Simulation summary

W3TaS2Se6 (space group Pm), +1.5% strain applied along the [001] axis by PBE+D3(BJ) => cell parameter a 5.684 Å, b 3.280 Å, unit-cell edge length c 12.70 Å, crystal density 8.910 g cm⁻³, average nearest-neighbor distance 2.503 Å, min. S–1NN distance 2.426 Å
Ca2SnPbO6 (space group Fm-3m) by WC => computed direct band gap 0.207 eV
TiRh (space group R-3m) by revPBE => E_form -0.49 eV atom⁻¹ [lab value: TiRh (phase not stated): formation enthalpy -143 kJ/mol (calorimetry at 1400 K, high-temperature mixing calorimetry)]
yttrium oxide (space group R-3c) by GGA-PBEsol => E_form -3.65 eV atom⁻¹ [lab value: Y2O3 (cubic, Ia-3): formation enthalpy -1905 kJ/mol (thermochemical tables)]
Fe2Pd (space group C2/c) by MACE-MPA-0 (machine-learned potential) => E_form 0.04 eV atom⁻¹
GeCrTe3, sheet, +3.2% biaxial strain in its plane by HSE => computed energy band gap 1.26 eV
In6Se7 (space group P21/m), P = 3 GPa by HSE => computed direct band gap 0.236 eV [lab value: In6Se7 (P21/m) at ambient pressure: smallest direct gap 0.81 eV (20 K, microthermoreflectance)]
cobalt(II) selenide (space group P63/mmc) by GGA-PBEsol => cell volume per atom 13.9 A^3/atom [lab value: volume 15.12 Å³/atom (diffraction)]
ordered In0.25Ga0.75Sb (space group Pmm2) by GGA-PBE => E_form -0.15 eV atom⁻¹
CuNi5Ru (space group P-6m2) by SevenNet-l3i5 (machine-learned potential) => incompressibility 188 GPa
face-centered cubic rhodium by GGA-PBE => incompressibility 258 GPa [lab value: bulk modulus 270 GPa]
PbGe2C (space group P3m1) by LDA => average DOS within approximately ±0.2 eV of the Fermi level 0.481 states/eV per atom, Fermi-surface average of vF 6.870 10⁵ m/s